Computed values

Mo5Co3Pt2 (space group P4/mmm) was studied in DFT (PBE), where its volume per atom equals 13.9 A^3/atom.
ZrSi4GeN8 (space group I-4) was studied in DFT (PBE) (remark: doubtful), where its hole conductivity effective mass (directional harmonic mean) equals 2.248 m0.
GeSi₂ (space group Imm2) ((001) in-plane biaxial strain of +1.6%) was studied in DFT (PBEsol), where its first-shell Si bond distance (max.) equals 2.416 Å and its out-of-plane strain normal to (001) equals -1.255 %.
Pr5Ni6In11 (space group Cmmm) was studied in DFT (PBE), where its E_f equals -0.42 eV/atom.
Within PBE+D3(BJ), 1T-zirconium disulphide (space group P3̄m1) (at the lattice parameters of ZrSe₂) is found to have a mean distance to the closest neighbouring atom of 2.584 Å and a mean distance between the sulfur site and the 3 closest atoms of 2.584 Å.
In4Ga3AlN8 (space group Pm) (-1% biaxial strain in the (001) plane) was studied in DFT (PBE), where its theoretical bandgap equals 0.53 eV.
Within r2SCAN meta-GGA, LaBCO (Ba₂LaCu₃O₇) (space group Pmmm) is found to have a first-shell La bond distance (max.) of 2.516 Å.
Li₁₆Sb₂N₈O (space group R3̄) (3 GPa) was studied in PBE+D3, where its hole conductivity effective mass (directional harmonic mean) equals 0.853 m0.
A two-dimensional (2D) nanosheet of Sn₂GeSe₆ was studied in DFT (PBE), where its electron affinity (EA) equals 5.40 eV.
GaAlNAs (space group R3m) was studied in PET-OMAD-S (machine-learned potential) (remark: doubtful: it includes the strain energy of another functional's geometry), where its E_f equals -0.10 eV/atom.
Sr₂RuSnO₆ (space group P4/mmm) was studied in MACE-MPA-0 (machine-learned potential), where its Voigt–Reuss–Hill shear modulus equals 72.84 GPa, its E_Hill equals 188.5 GPa, its second-order elastic constant C11 equals 257.4 GPa, its second-order elastic constant C12 equals 103.2 GPa, its second-order elastic constant C13 equals 97.54 GPa and its second-order elastic constant C33 equals 260.2 GPa.
Within DFT (PBEsol), FeAl (space group Pm-3m) (+1% biaxial strain in the (110) plane) is found to have a net magnetic moment μ of 0.36 μB/atom.
LuB₃O₆ (space group C2) was studied in DFT (PBE) (remark: without LO-TO splitting), where its highest optical phonon frequency at Γ equals 1473 1/cm.
Within DFT (PBEsol), Mg₄Hg₄S₅Se₃ (space group R3m) is found to have a ρ_calc of 5.319 g/cm³, a mean distance to the closest neighbouring atom of 2.512 Å, a lattice parameter a of 4.166 Å, a unit-cell parameter c of 80.83 Å and a mean distance between the mercury site and the 4 closest atoms of 2.569 Å.
HfCoRuSi₂ (space group Cmme) was studied in DFT (PBEsol), where its mean density of states in a window of roughly ±0.2 eV centred on EF equals 0.632 states/eV per atom.
Within MACE-MPA-0 (machine-learned potential), Pb₂TiSnO₆ (space group P4mm) ((110) in-plane biaxial strain of +2.4%) is found to have an energy relative to the unstrained structure of 8.618 meV atom⁻¹ and a mean in-plane normal stress in the tension-positive convention of 3.986 GPa.
Within B3LYP, indium(II) sulfide (InS) (space group P6₃/mmc) is found to have a theoretical bandgap of 1.91 eV. In the lab, InS (orthorhombic, Pnnm) shows a band gap of 2.11 eV (single crystal, 10 K, optical absorption).
Within PW91, Sr₂ZrHfO₆ (space group P4/mmm) (at the lattice parameters of Sr₂ZrTiO₆) (remark: doubtful) is found to have a hole conductivity effective mass (directional harmonic mean) of 1.201 m0.
IrPdNi₂Si₄ (space group Pm) was studied in SevenNet-l3i5 (machine-learned potential), where its volume per atom equals 13.5 A^3/atom.
Within rigid-ion Morse (force field), anatase titanium(IV) oxide (remark: without LO-TO splitting) is found to have a highest optical phonon frequency at Γ of 776 1/cm. When it is measured, the highest zone-centre phonon is 639 cm⁻¹ (anatase, powder, Raman).
Ga2AlAs3 (space group I-4m2) was studied in r2SCAN meta-GGA, where its theoretical minimum direct energy gap equals 1.387 eV.
HfNbN₂ (space group P4/mmm) was studied in DFT (PBEsol), where its mean density of states in a window of roughly ±0.2 eV centred on EF equals 0.423 states/eV per atom and its Fermi velocity averaged over the Fermi surface equals 8.668 10⁵ m/s.
FeCo₄Ni₃ (space group P4̄m2) was studied in DFT (PBEsol), where its E_f equals -0.02 eV/atom.
Within r2SCAN meta-GGA, ordered In₀.₅Al₀.₅N (space group Pna2₁) is found to have a total energy with respect to the P6̄m2 structure of -397.6 meV atom⁻¹.